- orthorhombic Sb2O3 in #56: DFT (PBEsol) unit-cell parameter a 4.903 Å, b lattice parameter 12.26 Å, c 5.381 Å, theoretical density 5.984 g cm⁻³, average nearest-neighbor distance 2.021 Å, minimum first-shell distance around Sb 2.010 Å; vs measured: a = 4.9, b = 12.449, c = 5.41 Å (diffraction, on the paper's own axes), density = 5.76 g/cm³ (valentinite)
- ordered Zr0.5Ti0.5N in #166: revPBE volume per atom 11.1 Å3/atom
- Sr2Pd2In in C2/c, +1.6% uniaxial strain along [001]: DFT (PBEsol) theoretical band gap 0.00 eV
- 2H-WSSe, biaxially strained by -1% in the (0001) plane: r2SCAN+D3(BJ) volume per atom 18.9 Å3/atom
- Zn4ZrBi2As2 in P4/mmm: DFT (PBE) theoretical band gap 0.00 eV
- HfTiB2 in Pmc21, -2% uniaxial strain along [100]: rSCAN theoretical band gap 0.00 eV
- orthorhombic YCrO3, +3.6% shear, axes [100] and [001]: PBE+U (remark: not the ground state) net spin moment 0.60 μB per atom
- GeSiO4 in P2: DFT (PBE) (remark: doubtful: it includes the strain energy of another functional's geometry) ΔEf -2.15 eV atom⁻¹
- La2MnVO6 in #148: DFT (PBE) theoretical density 6.415 g cm⁻³, average nearest-neighbor distance 2.069 Å, unit-cell parameter a 5.671 Å, c 13.37 Å, avg. NN distance at the V site (6 neighbors) 1.975 Å
- BAlN2 in #115, biaxially strained by -1% in the (001) plane: DFT (PBEsol) E_strain 2.877 meV/atom, half-trace of the in-plane stress tensor (compression negative) -5.108 GPa
- half-Heusler ZrCoBi, uniaxial strain ∥ [110]: -0.75%: DFT (PBEsol) (remark: without LO-TO splitting) ω_max(Γ) 226 cm-1
- In6PN5 in #157: GFN1-xTB (tight binding) volume per atom 18.7 Å3/atom
- ordered Cd0.25Mg0.25Zn0.5Se in #111, biaxially strained by +1.6% in the (110) plane: PBE+D3(BJ) theoretical smallest valence-to-conduction band gap at the same k-point 1.048 eV
- zinc blende CdTe in #216: GW (G0W0 from PBE) theoretical smallest valence-to-conduction band gap at the same k-point 1.202 eV; vs measured: band gap = 1.44 eV (298 K)
- TaCu in #221: DFT (PBE) ΔE relative to P63/mmc -404.3 meV/atom
- IrPtSi2 in #11, biaxially strained by +2% in the (010) plane: DFT (PBE) longest Ir–X distance (X = first-shell neighbor) 3.064 Å, strain component in the direction normal to (010) -1.892 %